Computed values

HSE12s run on wurtz-stannite AgCd2GaS4, uniaxially strained by -2.4% along [001] finished: calculated smallest direct gap = 2.440 eV; vs experimental value: unstrained AgCd2GaS4 (Pmn21): band gap = 2.28 eV (single crystal, 297 K, optical absorption edge)
SevenNet-l3i5 (machine-learned potential) run on Ta4P5 (I4/m) (remark: without LO-TO splitting) finished: ω_max(Γ) = 462 cm⁻¹